Simulation summary

With PET-OMAD-S (machine-learned potential), we obtain for Sc4SSe5 in C2/m (+2.4% uniaxial strain along [100], other dimensions held) an E_strained − E_unstrained of 4.191 meV per atom and a σ (uniaxial, tension positive) of 2.390 GPa.
With DFT-PBEsol, we obtain for Ir5Ni in Pm (at 4 GPa) (remark: doubtful: a label or description may not fit the structure that was computed) a unit-cell parameter a of 2.696 Å, a b of 4.329 Å and a lattice constant c of 7.052 Å.
With r2SCAN+D3(BJ), we obtain for ordered ZrSTe0.5Se0.5 in Pmc21 a volume of 26.2 Å3/atom.
Calculations on ordered Ga2.5Al1.5N3As in Cm with hybrid DFT (HSE06) yield a calculated band gap Eg of 0.00 eV.
Calculations on Fe5Co6Ga in Cmmm (under +2.25% shear between [001] and [010]) with hybrid DFT (HSE06) yield a density of states within about 0.4 eV of the Fermi energy of 0.134 states/eV per atom, a spin polarisation in the vicinity of the Fermi level of 79.68 % and a largest local spin magnetic moment μ_spin of 3.249 μB.
Calculations on YLuFe2In4 in Amm2 with hybrid DFT (HSE06) yield a magnetic moment of 0.58 Bohr magnetons per atom.
Calculations on Ba2LaTaO6 in P21/c (biaxial ε∥ = -1.2%, (010) plane) with DFT-PBEsol yield a calculated Eg (direct) of 3.685 eV.
Calculations on C9H5N in P-1 (+1.5% biaxial strain in the (001) plane, other dimensions held) with rVV10 yield a CBM effective mass of 2.12 mₑ.
With LDA (VWN), we obtain for L12 PdCu3 in Pm-3m (-2% [111] uniaxial strain) a calculated band gap Eg of 0.00 eV. In experiments on unstrained PdCu3 (Fm-3m), the band gap is 0 eV (a metal, no gap).
Calculations on alpha-CO in P213 (under 2 GPa pressure) with vdW-DF2 yield a calculated band gap Eg of 5.48 eV.
With DFT (LDA), we obtain for Heusler FeCo2Ge in Fm-3m (biaxial ε∥ = +2%, (001) plane) a magnetic moment of 1.26 Bohr magnetons per atom. Experimentally, unstrained FeCo2Ge (full-Heusler, Fm-3m) has a saturation moment per atom of 1.425 μB.
With PET-OMAD-S (machine-learned potential), we obtain for AgInSe2 in R-3m (-1% [11-20] uniaxial strain) a volume of 21.6 Å3/atom. In the lab, unstrained AgInSe2 (I-42d) shows a volume of 27.00 Å³/atom (diffraction).